Relaxed structures from a DFT study of CdTe (F-43m) with Sb on 6.25% of the Te sites (9.0×10²⁰ cm⁻³); periodic array of neutral dopants, at the undoped r2SCAN+rVV10 lattice

They can include metastable forms, forms that only their symmetry keeps from distorting, and reference structures, such as a clean host or a free molecule. Many lattices were held, and may come from another functional.

A doped cell (Cd16SbTe15), relaxed in r2SCAN on the undoped crystal's lattice:
{"group": "I-43m", "cell": {"a": 13.034}, "sites": [["Cd", "8c", 0.1217, 0.1217, 0.8783], ["Cd", "24g", 0.125, 0.125, 0.3742], ["Sb", "2a", 0, 0, 0], ["Te", "6b", 0, 0, 0.5], ["Te", "24g", 0.0008, 0.25, 0.75]]}
